Calculated properties

Crystal	Space group	Method	Result	expt.
LuB3O6	P21	r²SCAN	ρ 6.09 g/cm^3; crystal binding energy relative to isolated atoms 6.89 eV per atom	-
Lu2O2IBr	P4mm	HSEsol	enthalpy of formation -2.98 eV per atom	-
Na2LiTlF6	R-3	r²SCAN	enthalpy of formation -2.62 eV per atom	-
NaAlF4	P2/c	r²SCAN	mean atomic volume 11.5 Å³/atom	NaAlF4 (Cmcm): volume = 11.84 Å³/atom (diffraction)
Li4BaTe3	R-3m	GGA-PBE	enthalpy of formation -1.23 eV per atom	-
C4O2N4S2	P-1	r²SCAN+D4	mean atomic volume 14.3 Å³/atom	-
Zn2Mn3Si5N10	Cm	r²SCAN	enthalpy of formation -0.95 eV per atom	-
H2Si2O3	I213	HSE	theoretical band gap Eg 8.26 eV	-